DFT results

crystal & space group & system & method & result & experiment \\
\hline
ordered InP$_{0.75}$Sb$_{0.25}$ & P-43m & - & DFT (LDA) & polycrystalline shear modulus in the Voigt-Reuss-Hill approximation 29.16 GPa; VRH-averaged elastic modulus E 75.76 GPa; elastic stiffness constant C$_{11}$ 88.94 GPa; elastic stiffness constant C$_{12}$ 49.84 GPa; elastic stiffness constant C$_{44}$ 38.12 GPa; Voigt-Reuss-Hill Poisson ratio ν$_{VRH}$ 0.299 & - \\
RhCuAl$_2$ & P4/mmm & - & PET-OMat-S (machine-learned potential) & polycrystalline shear modulus in the Voigt-Reuss-Hill approximation 54.13 GPa; VRH-averaged elastic modulus E 144.6 GPa; elastic stiffness constant C$_{11}$ 177.8 GPa; elastic stiffness constant C$_{12}$ 128.0 GPa; elastic stiffness constant C$_{13}$ 133.2 GPa; elastic stiffness constant C$_{33}$ 176.4 GPa & - \\
AlSb (aluminium antimonide) & - & under 6 GPa pressure & DFT-PBEsol & polycrystalline shear modulus in the Voigt-Reuss-Hill approximation 28.11 GPa; VRH-averaged elastic modulus E 75.37 GPa; elastic stiffness constant C$_{11}$ 103.3 GPa; elastic stiffness constant C$_{12}$ 66.49 GPa; elastic stiffness constant C$_{44}$ 37.32 GPa & AlSb (F-43m) at ambient pressure: shear modulus 32.5 GPa (isotropic average), Young's modulus 83 GPa (polycrystal, 298 K), C12 43.41 GPa (single crystal, 298 K), C44 40.76 GPa (single crystal, 298 K); AlSb (sphalerite, F-43m) at ambient pressure: C11 89.39 GPa (300 K, ultrasonic wave propagation) \\
SrZn2As2 & P-3m1 & - & PET-OMAD-S (machine-learned potential) & polycrystalline shear modulus in the Voigt-Reuss-Hill approximation 34.75 GPa; VRH-averaged elastic modulus E 86.79 GPa; elastic stiffness constant C$_{11}$ 116.1 GPa; elastic stiffness constant C$_{12}$ 30.01 GPa; elastic stiffness constant C$_{13}$ 32.67 GPa; elastic stiffness constant C$_{33}$ 96.69 GPa & - \\
chalcopyrite zinc tin diarsenide & I-42d & - & DFT-PBEsol & polycrystalline shear modulus in the Voigt-Reuss-Hill approximation 31.97 GPa; VRH-averaged elastic modulus E 81.66 GPa; elastic stiffness constant C$_{11}$ 88.60 GPa; elastic stiffness constant C$_{12}$ 47.44 GPa; elastic stiffness constant C$_{13}$ 46.77 GPa; elastic stiffness constant C$_{33}$ 90.79 GPa & Young's modulus 97.7 GPa \\
ordered Sn$_{0.25}$Si$_{0.75}$ & Fmm2 & ε$_{biax}$ = +1% in the (001) plane & DFT-PBEsol & polycrystalline shear modulus in the Voigt-Reuss-Hill approximation 35.29 GPa; VRH-averaged elastic modulus E 89.81 GPa; E$_{strained}$ − E$_{unstrained}$ 1.794 meV/atom; mean biaxial stress (tension positive) 1.219 GPa; Voigt-Reuss-Hill Poisson ratio ν$_{VRH}$ 0.272; aggregate compressional wave velocity V$_P$ 5.760 km s⁻¹ & - \\
NbMoRuC & P-6m2 & - & PET-MAD-S 1.6 (machine-learned potential) & polycrystalline shear modulus in the Voigt-Reuss-Hill approximation 103.5 GPa; VRH-averaged elastic modulus E 274.0 GPa; elastic stiffness constant C$_{11}$ 430.1 GPa; elastic stiffness constant C$_{12}$ 135.1 GPa; elastic stiffness constant C$_{13}$ 183.9 GPa; elastic stiffness constant C$_{33}$ 483.6 GPa & - \\
GaBP$_2$ & R3m & uniaxially strained by +3% along [11-20] & DFT-PBEsol & polycrystalline shear modulus in the Voigt-Reuss-Hill approximation 77.51 GPa; VRH-averaged elastic modulus E 186.2 GPa; E$_{strained}$ − E$_{unstrained}$ 7.569 meV/atom; uniaxial stress (tension positive) 5.189 GPa; Voigt-Reuss-Hill Poisson ratio ν$_{VRH}$ 0.201; aggregate compressional wave velocity V$_P$ 7.462 km s⁻¹ & - \\
CsCl-type caesium bromide & Pm-3m & - & DFT-PBEsol & polycrystalline shear modulus in the Voigt-Reuss-Hill approximation 9.53 GPa; VRH-averaged elastic modulus E 23.83 GPa; elastic stiffness constant C$_{11}$ 31.20 GPa; elastic stiffness constant C$_{12}$ 8.25 GPa; elastic stiffness constant C$_{44}$ 8.42 GPa; maximum zone-centre vibrational frequency of the computational cell 75.31 1/cm & shear modulus 8.85 GPa (CsCl structure, polycrystal, 298 K, Voigt-Reuss-Hill average of single-crystal constants, from single-crystal elastic constants), Young's modulus 22 GPa, C11 30 GPa (single crystal, 298 K, adiabatic), C12 8.07 GPa (CsCl type, single crystal, 298 K, adiabatic), C44 7.5 GPa (CsCl structure, single crystal, 298 K, adiabatic, ultrasonic) \\
BPS4 & I-4 & - & PET-OMAD-S (machine-learned potential) & polycrystalline shear modulus in the Voigt-Reuss-Hill approximation 31.23 GPa; VRH-averaged elastic modulus E 75.40 GPa; elastic stiffness constant C$_{11}$ 90.12 GPa; elastic stiffness constant C$_{12}$ 7.53 GPa; elastic stiffness constant C$_{13}$ 30.07 GPa; elastic stiffness constant C$_{33}$ 70.76 GPa & - \\
NaCl-type lithium iodide & - & - & DFT (LDA) & polycrystalline shear modulus in the Voigt-Reuss-Hill approximation 17.15 GPa; VRH-averaged elastic modulus E 42.14 GPa; elastic stiffness constant C$_{11}$ 49.31 GPa; elastic stiffness constant C$_{12}$ 14.22 GPa; elastic stiffness constant C$_{44}$ 16.88 GPa; maximum zone-centre vibrational frequency of the computational cell 187.6 1/cm & shear modulus 10.89 GPa (NaCl structure, polycrystal, 298 K, Voigt-Reuss-Hill average of single-crystal constants, from single-crystal elastic constants), Young's modulus 27.45 GPa (NaCl structure, polycrystal, 298 K, Voigt-Reuss-Hill average of single-crystal constants, from single-crystal elastic constants), C11 28.5 GPa (rock salt, single crystal), C12 14 GPa (300 K), C44 14.07 GPa (NaCl type, single crystal, 295 K) \\
defect chalcopyrite HgAl$_2$Te$_4$ & - & - & PET-OMAD-S (machine-learned potential) & polycrystalline shear modulus in the Voigt-Reuss-Hill approximation 17.48 GPa; VRH-averaged elastic modulus E 43.60 GPa; elastic stiffness constant C$_{11}$ 41.95 GPa; elastic stiffness constant C$_{12}$ 17.44 GPa; elastic stiffness constant C$_{13}$ 23.75 GPa; elastic stiffness constant C$_{33}$ 47.22 GPa & - \\